DFT results

Within RPA@r2SCAN, GaTaO₄ (#113) is found to have a relative energy E_rel (reference: Cmmm ordering) of 3.591 meV per atom.
Within r²SCAN, ZrSnSe₄ (#44) (remark: doubtful: it includes the strain energy of another functional's geometry) is found to have an E_f of -0.9 eV atom⁻¹.
Within HISS, Ir₄Pt₆Ni₂CuAu₃ (#1) (on the lattice of Co4Pt6Ni2CuAu3) is found to have a theoretical electronic band gap of 0.0 eV.
Within MACE-MPA-0 (machine-learned potential), Li₄Cu₅ (#139) is found to have a min. optical phonon freq. at Γ (imag. as negative) of 117.0 cm-1.
Within MACE-MPA-0 (machine-learned potential), IrCo2NiAl4 (R-3m) is found to have a bulk modulus K of 194 GPa.
AgCu₂SnSe₄ (#121) was studied in r²SCAN, where its density of states within about 0.2 eV of the Fermi energy equals 0.574 states/eV per atom.
Within SevenNet-0 (machine-learned potential), Rb₂NaP (#194) is found to have an E_f of -0.2 eV atom⁻¹.
Within LDA, TiNbCo₃Al₃ (#25) (on the lattice of TiNbRu3Al3) is found to have a density of states within about 0.2 eV of the Fermi energy of 1.232 states/eV per atom, a spin polarisation near the Fermi level of -18.49 % and a largest single-site spin moment (m_max) of 0.881 μ_B.
Within r²SCAN, W₂HfVN₄ (#160) is found to have a magnetization M of 0.1 μB/atom.
PbGe₂Si₃N₈ (#6) was studied in r²SCAN, where its mean bond length between the Pb site and its 4 nearest neighbours equals 2.091 angstrom.
Within ADP (force field), TaCu5 (P-62m) (+1% uniaxial strain along [0001]) (remark: doubtful: it relaxed to a cell whose proportions differ from the given one's by over 8%) is found to have a strain energy Es of 0.565 meV per atom and a stress along the uniaxial loading direction (positive for tension) of 1.193 GPa.
Within PBEsol, Na₃TaSeTe₃ (#160) is found to have an E_f of -0.7 eV atom⁻¹.
TiPtAl2 (P4/mmm) was studied in PBEsol, where its density of states within about 0.2 eV of the Fermi energy equals 0.373 states/eV per atom and its average Fermi velocity equals 3.964 10⁵ m/s.
ordered Cd₀.₅Hg₀.₅S (#160) (+0.75% biaxial strain in the (10-10) plane) was studied in HSE06, where its theoretical lowest direct bandgap equals 1.039 eV, its strain energy Es equals 0.734 meV per atom and its mean in-plane stress σ∥ (positive = tensile) equals 0.618 GPa.
Within PET-OMat-S (machine-learned potential), InGaSTe (#46) (at 1.5 GPa) is found to have an average volume per atom of 27 Å³ per atom.
C8H6O4 (P-1) (at 2 GPa) was studied in PET-OMAD-S+D3(BJ) (machine-learned potential), where its min. optical phonon freq. at Γ (imag. as negative) equals 73.68 cm-1.
Within HSEsol, NbMo2Ni (R-3m) is found to have a theoretical electronic band gap of 0.0 eV.
Within PET-OMat-S+D3(BJ) (machine-learned potential), kesterite Cu2ZnSnSe4 (I-4) is found to have an E_f of -0.3 eV atom⁻¹. Experiment gives it a formation enthalpy of -391.91 kJ/mol, or -0.50773 eV/atom (298 K, calorimetry from elements).
Within r2SCAN+D3(BJ), NbSn₃Se₇Te (#156) is found to have a crystallographic density Dx of 6.241 g/cc, a ⟨dNN⟩ of 2.737 angstrom, a lattice parameter a of 3.698 angstrom, a unit cell dimension c of 25.37 angstrom and a mean bond length between the Sn site and its 6 nearest neighbours of 2.783 angstrom.
Zn2La (Fd-3m) was studied in PET-OMat-S (machine-learned potential), where its average volume per atom equals 21 Å³ per atom. As measured, Zn2La (Imma) has a volume of 23.00 Å³/atom (diffraction).
V₁₂W₂SiGe (#202) was studied in r²SCAN, where its E_f equals -0.2 eV atom⁻¹.
A nanosheet of HfZrTi₂Se₈ (+1% uniaxial strain in its plane, at right angles to a shortest lattice vector, other dimensions held) was studied in HSE06, where its E_vac − E_CBM equals 5.2 eV.
Within r²SCAN, Sr₃MgFe₂O₉ (#164) is found to have a me* of 0.59 m_e.
Pd₄Co₄Si₃Ge (#107) (on the lattice of Pd4Pt4Si3Ge) was studied in HSE06, where its theoretical electronic band gap equals 0.0 eV.
Within LDA (VWN), TiZnIn (#194) is found to have a density of states within about 0.2 eV of the Fermi energy of 0.567 states/eV per atom.
ordered Si₀.₅Sn₀.₅ (#186) (+1% biaxial strain in the (0001) plane) was studied in PET-OMAD-S (machine-learned potential), where its average volume per atom equals 27 Å³ per atom.
CH6BF4N3 (R3m) (at 3 GPa) was studied in HISS, where its theoretical lowest direct bandgap equals 8.264 eV and its hole effective mass mh* harmonically averaged over directions equals 2.951 m_e. Experimentally, CH6BF4N3 (R3m) at ambient pressure has an optical gap of 6.42 eV (UV transmission cut-off edge).
NdPd₂Sn₂ (#139) was studied in PBEsol, where its magnetization M equals 0.7 μB/atom.
ScCu₅Au₄ (#12) was studied in PBEsol, where its average volume per atom equals 15 Å³ per atom.
Within MACE-MPA-0 (machine-learned potential), Fe₂CoPt₂Ni (#99) (remark: without LO-TO splitting) is found to have a highest phonon wavenumber at q = 0 (without LO–TO splitting) of 246 cm-1.
In₅Al₂As₃Sb₄ (#160) was studied in vdW-DF-cx (remark: doubtful: it includes the strain energy of another functional's geometry), where its E_f equals -0.1 eV atom⁻¹.
Rb₂Sn₂AsBi (#156) (on the lattice of Rb2Sn2SbBi) was studied in WC (remark: doubtful: the gap is so narrow that the bands may be crossed or inverted), where its theoretical lowest direct bandgap equals 0.225 eV.